Computed values

At the r2SCAN level, NiTaS2 (Pnma) (no spin) shows a bulk modulus of 116 GPa. According to r²SCAN+U, Sm2MnO4 (No. 139) (remark: 4f moments left out) has a net moment of 0.00 μB per atom. At the r²SCAN+U level, α-NiMoO4 (remark: the magnetic order is undecided) shows a net moment of 0.00 μB per atom. In experiments on Cd2P3I (C2/c), the band gap is 1.74 eV (powder). At the HSE06 level, Cd2P3I (C2/c) shows a theoretical band gap of 1.80 eV. At the PBEsol+DMFT at 600 K with a fixed double counting, paramagnetic level, FeBe4Ga (No. 216) shows a paramagnet's gap by DMFT of 0.0 eV, a mass enhancement by DMFT of 1.5, an electronic heat capacity coefficient γ by DMFT, per formula unit of 13.5 mJ/(mol K²), a largest instantaneous local moment along one axis by DMFT of 1.70 μB and a paramagnet's largest lasting local moment along one axis by DMFT of 0.5 μB. At the r²SCAN+U level, BaFe2O4 (No. 7) shows an energy of formation of -2.10 eV per atom. According to r2SCAN, Ca4Al5B11O28 (No. 3) has a net moment of 0.00 μB per atom. At the PBEsol level, V6BAs2 (No. 189) shows a volume of 12.4 Å³ per atom. At the HSE06 level, CsLi4F5 (F-43m) shows an energy of formation of -2.82 eV per atom. At the HSE06 level, Ag2MnO2 (No. 12) shows a largest atomic moment of 3.29 μB, a magnetisation of 0.03 T and a lead of parallel spins over the best other order of -3 meV per magnetic atom. At the r2SCAN level, PdReF6 (R-3) shows an energy of formation of -2.01 eV per atom. According to r2SCAN, Re2BeSi3 (No. 5) has a density of 10.51 g/cm³ and a cohesive energy of 5.86 eV/atom. According to r²SCAN+rVV10, CdCo2F6 (No. 71) has a density of 5.77 g/cm³, an energy above competing phases of 42 meV/atom and a cohesive energy of 4.16 eV/atom. According to DD-r²SCANH with spin-orbit coupling, Pb2La2O7 (No. 227) has an excess of the least direct gap over the band gap by DD-r2SCANH of 0.00 eV. At the r²SCAN+rVV10 level, V2OF5 (No. 1) (remark: the magnetic order is undecided) shows a net moment of 0.00 μB per atom. At the r²SCAN+rVV10 level, NbMoI8 (No. 37) shows a density of 5.35 g/cm³, an energy above competing phases of 47 meV/atom and a cohesive energy of 2.86 eV/atom. At the PBE level, Tb3Ta2B10 (No. 12) (ISPIN = 1) shows an energy of formation of -0.64 eV per atom. At the r²SCAN+rVV10 level, Y7Rh5Te8 (No. 38) shows a density of 6.83 g/cm³, an energy above competing phases of 19 meV/atom and a cohesive energy of 5.31 eV/atom. According to r²SCAN+rVV10, Pb2Mg5Se7 (No. 12) has an energy of formation of -1.20 eV per atom. At the r2SCAN level, CoFeO2 (No. 11) shows a largest atomic moment of 3.59 μB and a magnetisation of 0.00 T. At the r²SCAN+U level, Cr3V3O10 (P-1) shows a largest atomic moment of 2.44 μB, a magnetisation of 0.00 T and a lead of parallel spins over the best other order of -2 meV per magnetic atom. At the r2SCAN level, Li2Ba2BeSi5O14 (P21) shows a volume of 12.3 Å³ per atom. According to HSE06, Li2CaGe (Pnma) has a density of 2.48 g/cm³. At the r²SCAN+U level, Co2F7 (No. 1) shows an energy of formation of -1.83 eV per atom.